{"formula": "(001)-oriented tetragonal BaWO4 surface", "case": "6.5 Å film", "xc": "HSE06@PBE", "calculated smallest direct gap [eV]": 6.381}
{"formula": "CoFe", "case": "slab cut parallel to the (110) plane, about 10 Å thick, with Mo for the outermost Fe", "xc": "PBE", "net moment [μB/atom]": 1.50}
{"formula": "(110)-oriented HP3-SiS2 surface", "case": "13.6 Å film", "xc": "PET-MAD-S 1.6 (machine-learned potential)", "surface energy [J/m2]": 0.66}
{"formula": "rhombohedral Ca2NBr", "sg": "R-3m", "case": "neutral native bromine interstitial, under +2.25% of biaxial strain in the (0001) plane (on the ordered crystal's own axes), 28-atom cell", "xc": "HSE06@PBE", "remark": "doubtful", "calculated widest gap near the Fermi level [eV]": 2.663}
{"formula": "trigonal ordered Ge1.5Si1.5N4", "sg": "P31c", "case": "neutral silicon-site vacancy, 28-atom cell", "xc": "r2SCAN", "mean outward shift of the defect site's first shell of neighbours [Å]": 0.118, "largest shift of a host atom [Å]": 0.313}
{"formula": "monoclinic BiNbO4", "sg": "P2/c", "measured": "BiNbO4 (P-1): volume = 13.55 Å³/atom (diffraction)", "xc": "MACE-MPA-0+D3(BJ) (machine-learned potential)", "volume [Å³/atom]": 13.3}
{"formula": "Y2In", "sg": "P63/mmc", "case": "(11-20) surface, 5.3 Å film", "xc": "MACE-MPA-0 (machine-learned potential)", "surface energy [J/m2]": 0.82}
{"formula": "(110)-oriented B2 TiFe surface", "case": "8.2 Å film", "measured": "bulk TiFe (CsCl type, Pm-3m): band gap = 0 eV (a metal, no gap)", "xc": "LDA", "calculated band gap [eV]": 0.00}
{"formula": "(11-20)-oriented rhombohedral AgBiS2 surface", "sg": "R-3m", "case": "4.1 Å film", "xc": "PBEsol", "mean distance to the nearest neighbour [Å]": 2.387, "distance between the film's outermost nuclei [Å]": 1.749, "shortest distance between two atoms [Å]": 2.335}
{"formula": "A15 Nb3Al", "measured": "formation enthalpy = -77 kJ/mol (powder, 298 K, Knudsen effusion vapour pressure)", "xc": "rev-vdW-DF2", "energy of formation [eV/atom]": -0.17}
{"formula": "trigonal ordered InSe0.5S0.5", "sg": "P-3m1", "xc": "revPBE+D3(BJ)", "bulk modulus [GPa]": 33}
{"formula": "Ga2SeS", "sg": "P-6m2", "case": "Cd substituting for Ga (next to 1 Ga and 3 S), 1 in 16", "xc": "PBE+D3", "remark": "doubtful", "net spin moment of the cell [μB]": 0.193, "largest spin moment on one atom [μB]": 0.050}